Calculated properties

Experiment gives unstrained SiC (3C (zinc blende), F-43m) a highest zone-centre phonon of 797.5 cm⁻¹ (292 K, FTIR reflectance). We ran r²SCAN on 3C-SiC (space group F-43m) (+2% uniaxial strain along [001]) (remark: without LO-TO splitting) and found that its top zone-centre optical mode is 791 cm^-1. We ran MACE-MPA-0 (machine-learned potential) on SnSiS4 (space group P-3m1) and found that its volume per atom is 50 A^3/atom.